Computed values

r2SCAN meta-GGA run on NbO (Pm-3m) finished: volume = 12.5 Å³/atom [observed: volume 12.44 Å³/atom (diffraction)]
r2SCAN meta-GGA run on MnTiN2 (I-42d, tetragonal) finished: theoretical band gap = 0.89 eV
r2SCAN meta-GGA run on VW4 (R-3m, rhombohedral) finished: formation energy = -0.08 eV/atom
GGA-PBEsol run on CoGe2 (cobalt digermanide) (Fm-3m, cubic), (331) surface plane, non-spin-polarized finished: surface energy = 1.25 J/m2
r2SCAN+rVV10 run on H2Se4O9 (P-1) finished: volume = 13.8 Å³/atom
r2SCAN+rVV10 run on CsRbCdSiSe4 (I222, orthorhombic) finished: formation energy = -1.04 eV/atom
r2SCAN meta-GGA run on ordered Hf0.5Ti0.5Ge2 (F222, orthorhombic) finished: volume = 16.8 Å³/atom
r2SCAN+rVV10 run on ordered InSe0.5S0.5 (Cc, monoclinic) finished: density = 5.55 g/cm³, energy above competing phases = 22 meV/atom, cohesive energy = 3.41 eV/atom
r2SCAN meta-GGA run on Sr4Ag2HgCd3V6O24 (C2/c, monoclinic), temperature: 300, doping: 20 finished: complexity factor with 10²⁰ electrons per cm³ at 300 K = 0.5, ratio of the best axis's peak power factor with electrons at 300 K to the worst axis's at that doping = 8.3, complexity factor with 10²⁰ holes per cm³ at 300 K = 0.1, ratio of the best axis's peak power factor with holes at 300 K to the worst axis's at that doping = 1.2
HSE06 hybrid DFT run on GeS2 (germanium disulfide) (P42/nmc, tetragonal), carriers: holes finished: hole mass in HSE06, in the lightest direction = 1.04 mₑ, assured density-of-states mass of the holes in HSE06 = 6.41 mₑ, complexity factor of the holes in HSE06 = 13.4, assured complexity factor of the holes in HSE06 = 9.8, least vertical distance from the holes' band to the next, near its edge, in HSE06 = 0.00 eV
r2SCAN+U run on K2BaNiO3 (P4/mmm, tetragonal) finished: volume = 19.9 Å³/atom
GW (G₀W₀@r2SCAN) run on BeSiSb2 (I-42d), start: r²SCAN finished: theoretical band gap = 1.13 eV
HSE06+D3 run on ordered In0.5Al0.5Te (I-42d, tetragonal) finished: volume = 32.4 Å³/atom
Eliashberg theory (on r2SCAN's linear response, with PBEsol's spin-orbit correction) run on CdSiTe3 (P-31m), spin-orbit: if heavy (remark: relaxed again to a c axis 9% longer than its try's) finished: superconducting temperature by isotropic Eliashberg theory in r2SCAN, with any correction for spin-orbit coupling = 0.5 K, superconducting temperature by anisotropic Eliashberg theory in r2SCAN, with any correction for spin-orbit coupling = 0.6 K, electron-phonon coupling λ in r2SCAN, with any correction for spin-orbit coupling = 0.52, Sommerfeld coefficient γ in r2SCAN, with any correction for spin-orbit coupling = 11.32 mJ/(mol K²)
AMSET without the carriers' screening of phonons (r2SCAN's bands fitted to HSE06's, with spin-orbit coupling) run on ScSiTe3 (R-3, rhombohedral), temperature: 600, bands: hse06, carriers: electrons, doping: 19 finished: mobility of electrons at 600 K by AMSET = 25 cm²/(V s), mobility of electrons at 600 K by AMSET along the second-best axis = 37 cm²/(V s), share of polar phonons in the pure crystal's scattering of electrons at 600 K = 97 %, rate at which polar phonons scatter electrons in the pure crystal at 600 K = 95.0 per ps, mobility with 10¹⁹ electrons per cm³ at 600 K by AMSET = 19 cm²/(V s), conductivity with 10¹⁹ electrons per cm³ at 600 K by AMSET = 30 S/cm
r2SCAN+rVV10 run on KSrP (P4/nmm, tetragonal) finished: formation energy = -0.87 eV/atom